## Cu2RhAl3 (space group Cmmm)
r²SCAN+rVV10 results
atomic volume: 12.9 A^3/atom

## Al1 Ga5 P6 (space group Pmm2, No. 25)
GFN1-xTB (tight binding) results
atomic volume: 22.3 A^3/atom

## Au6 Cu1 (space group P4/mmm, No. 123)
HISS+SOC results
atomic volume: 18.0 A^3/atom

## Ga3 Pt2 (space group P-3m1, No. 164)
r2SCAN results
atomic volume: 16.4 A^3/atom
experiment: volume 15.95 Å³/atom (diffraction)

## Cd6STe5 (space group C222)
Stillinger-Weber (force field) results
atomic volume: 32.3 A^3/atom

## N1 O1 Sb1 (space group P-4, No. 81)
PET-OMat-S (machine-learned potential) results
atomic volume: 20.3 A^3/atom

## ordered Sn0.25Si0.75 (space group C2/m, No. 12)
r²SCAN0 results
atomic volume: 23.1 A^3/atom

## W2S3Te (space group P3m1), +2% uniaxial strain along [11-20]
rVV10 results
atomic volume: 20.6 A^3/atom